Experiment gives SrPbO3 (Pnma) a volume of 14.54 Å³/atom (diffraction).
Q: What does DFT (PBEsol) give for strontium plumbate (SrPbO3) [Pm-3m, #221]?
A: The cell volume per atom is 15.2 Å³ per atom.

Q: What does DFT (r2SCAN) give for MgCdCo2Ni2In2 [P-4m2, #115] (pressure: 6 GPa) (remark: doubtful)?
A: The cell volume per atom is 14.2 Å³ per atom.

Task: estimate the SevenNet-0 (machine-learned potential) result for Nb2InO6 [C2/m, #12].
Answer: cell volume per atom 14.4 Å³ per atom

Q: What does DFT (PBEsol) give for Li2MnGeSe4 [I-42m, #121] (parallel magnetic moments)?
A: The cell volume per atom is 23.1 Å³ per atom.

Task: estimate the DFT (LDA) result for Rb2TeO2F4 [I4/m, #87] ([100] axis strained uniaxially by -2.25%).
Answer: cell volume per atom 16.4 Å³ per atom

Q: What does DFT (PBEsol) give for RbLiMoO4 [P31c]?
A: The cell volume per atom is 17.9 Å³ per atom.

Q: What does DFT (r2SCAN) give for CoPdAu2In [P3m1, #156]?
A: The cell volume per atom is 18.2 Å³ per atom.

Task: estimate the SG4 result for Rb2ScAlF4Cl4 [I4/mmm].
Answer: cell volume per atom 21.0 Å³ per atom

Q: What does PET-OMat-S (machine-learned potential) give for V5P6 [Cmmm]?
A: The cell volume per atom is 13.2 Å³ per atom.

Task: estimate the DFT (PBEsol) result for LaCoAl6 [P4/mmm, #123].
Answer: cell volume per atom 18.2 Å³ per atom

As measured, C10H9N3 (P-1) at ambient pressure has a volume of 10.40 Å³/atom (200 K, diffraction).
Task: estimate the rVV10 result for C10H9N3 [P-1, #2] (pressure: 1.5 GPa).
Answer: cell volume per atom 8.9 Å³ per atom

Q: What does hybrid DFT (HSE06) give for MnRh2In [P4/mmm] (-2% biaxial strain in the (001) plane)?
A: The cell volume per atom is 15.1 Å³ per atom.

Task: estimate the rev-vdW-DF2 result for Re3S4Te2 [P3m1, #156].
Answer: cell volume per atom 20.7 Å³ per atom

Task: estimate the N12 result for CsCl-type cobalt monosilicide.
Answer: cell volume per atom 10.8 Å³ per atom

Q: What does SG4 give for ordered Pt3Al0.5In0.5 [P4/mmm, #123] (ordering with P4/mmm symmetry, 33% of pairs unlike)?
A: The cell volume per atom is 15.2 Å³ per atom.

Task: estimate the sX-LDA result for Li2MgSn [F-43m, #216].
Answer: cell volume per atom 18.5 Å³ per atom

Experiment gives unstrained C7H7ClO4 (P-1) a volume of 10.36 Å³/atom (120 K, diffraction).
Task: estimate the HSE06+D3 result for C7H7ClO4 [P-1, #2] (+3% equibiaxial strain in (010)).
Answer: cell volume per atom 10.7 Å³ per atom

Task: estimate the hybrid DFT (HSE06) result for Zn2Pd3Pt3 [Pmmm, #47].
Answer: cell volume per atom 14.8 Å³ per atom

Q: What does DFT (PBEsol) give for FePdPt2Ni4 [P-4m2, #115] (pressure: 3 GPa)?
A: The cell volume per atom is 12.2 Å³ per atom.

Task: estimate the r2SCAN+rVV10 result for HfPt2S6 [C2/m, #12].
Answer: cell volume per atom 20.1 Å³ per atom

Task: estimate the r2SCAN+rVV10 result for Sn4Se3SC4N4F4 [Pm, #6].
Answer: cell volume per atom 20.1 Å³ per atom

Q: What does DFT (r2SCAN) give for Sc2Zr3Co2 [C2/m, #12] (pressure: 1.5 GPa)?
A: The cell volume per atom is 19.3 Å³ per atom.

Task: estimate the rev-vdW-DF2 result for YIn4 [P21/m, #11].
Answer: cell volume per atom 25.3 Å³ per atom

Q: What does DFT (PBEsol) give for ordered MgP0.5Sb1.5 [Cmc21, #36]?
A: The cell volume per atom is 30.6 Å³ per atom.